r2SCAN+rVV10 run on Bi1 Fe1 In1 Te4 [#156] finished: volume = 31.8 Å³ per atom
r2SCAN+rVV10 run on O6 Si1 Sn2 [#4] finished: volume = 11.8 Å³ per atom
r2SCAN+D4 run on I4 Nb2 O3 [#15] finished: volume = 28.2 Å³ per atom
r2SCAN+rVV10 run on Sn3O2 [C2221] finished: volume = 21.5 Å³ per atom
r2SCAN+rVV10 run on Ta1 Te5 Y2 [#2] finished: volume = 32.1 Å³ per atom
r2SCAN run on Cu3 Ga1 O3 [#71] finished: volume = 15.7 Å³ per atom
r2SCAN run on O'3-NaNiO2 finished: volume = 9.8 Å³ per atom; vs measured: volume 9.98 Å³/atom (diffraction)
r2SCAN run on Ga2 Sn2 Ti1 [#65], spin-unpolarized finished: volume = 21.4 Å³ per atom
r2SCAN run on Cd1 Fe1 Pd2 [#123] finished: volume = 15.5 Å³ per atom
r2SCAN run on Al2 Mg1 N4 Si1 [#31] finished: volume = 10.5 Å³ per atom
r2SCAN run on Ag2 Mg3 W5 [#123] finished: volume = 16.6 Å³ per atom
r2SCAN+rVV10 run on Bi2 Na1 O6 Sb1 [#2], spin-unpolarized finished: volume = 14.3 Å³ per atom
r2SCAN run on Co3 Fe4 Ni1 [#10] finished: volume = 11.4 Å³ per atom
r2SCAN+rVV10 run on Zn2TeS [I-42d] finished: volume = 23.4 Å³ per atom
r2SCAN run on Mo5 Y1 [#12] finished: volume = 18.3 Å³ per atom
r2SCAN run on Lu1 Os1 Pd1 [#156] finished: volume = 17.6 Å³ per atom
r2SCAN run on Mn3 Ni7 Th2 [#189] finished: volume = 14.8 Å³ per atom
r2SCAN+rVV10 run on Ba3SnO [P63/mmc] finished: volume = 32.2 Å³ per atom; vs measured: Ba3SnO (Pm-3m): volume 32.34 Å³/atom (diffraction)
r2SCAN run on Hf2 O5 Pd1 [#10] finished: volume = 12.6 Å³ per atom
r2SCAN run on Ag1 Al1 Sr1 [#51] finished: volume = 25.3 Å³ per atom
r2SCAN run on O4 S1 Sr2 W1 [#57] finished: volume = 18.9 Å³ per atom
r2SCAN+rVV10 run on Ge1 Sb2 Se5 [#12] finished: volume = 28.1 Å³ per atom
r2SCAN+rVV10 run on Pb5Ti6SnO18 [C2/m] finished: volume = 14.4 Å³ per atom
r2SCAN+rVV10 run on Cr1 In1 S5 Zn2 [#156] finished: volume = 19.7 Å³ per atom